DFT results

Compound; Space group; System; Functional; Remark; Theoretical band gap [eV]; expt.
rock-salt YN; Fm-3m; -; DFT (PBEsol); doubtful: the gap is so narrow that the bands may be crossed or inverted; 0.07; band gap 1.5 eV
antifluorite Na2Se; Fm-3m; +3% biaxial strain in the (001) plane; HSE06@PBE; -; 2.74; -
rock-salt rubidium hydride; Fm-3m; -; HSE06@PBE; -; 3.82; optical gap 4.91 eV (at an unstated temperature, by optical transmission)
GeMoSi3W; P4mm; -; DFT (PBE); -; 0.00; -